Calculated properties

When Hg₂MgZn₃S₆ in Pm is calculated with PET-OMat-S (machine-learned potential), the volume is 22.8 A^3/atom.
We ran DFT-r2SCAN on PtTe in P6₃/mmc and found that its volume is 21.9 A^3/atom. Experiment gives it a volume of 19.93 Å³/atom (diffraction).